Calculations on Sr$_{2}$ZnSeO$_{6}$ in Fm$\bar{3}$m with mBJ yield a calculated band gap E$_{g}$ of 2.4 eV. Calculations on Zr$_{5}$TiN$_{6}$ in P$\bar{6}$m2 with r²SCAN yield an e-ph resistivity at 300 K (I ∥ ab) of 37.89 μΩ cm, a phonon-limited resistivity along the c axis at 300 K of 11.70 μΩ cm, an electron-phonon coupling parameter of 0.429 and an electron MFP at 300 K of 7.274 nm. With DFT-LDA, we obtain for CaScCo2Pb2 in P-3m1 a DOS within ~0.2 eV of E$_{F}$ of 0.659 states/eV per atom. With OFR2, we obtain for BaCuO$_{2}$ in P4/mmm a mean atomic volume of 15 Å³/atom. With PET-MAD-S 1.6 (machine-learned potential), we obtain for Ca2Cl3F in Pmn21 an enthalpy of formation of -3.1 eV/atom. Calculations on MgY2HfO6 in R-3 with r²SCAN (remark: without LO-TO splitting) yield a top zone-centre optical mode of 700 cm⁻¹. Measurements on unstrained Co2Si (Pnma) find a volume of 10.89 Å³/atom (diffraction). Calculations on Co$_{2}$Si in Fm$\bar{3}$m (biaxially strained by +1% in the (001) plane) with r2SCAN+rVV10 yield a mean atomic volume of 12 Å³/atom. Calculations on Rb$_{2}$AgSb in Cmcm with MACE-MPA-0 (machine-learned potential) yield an incompressibility of 16 GPa.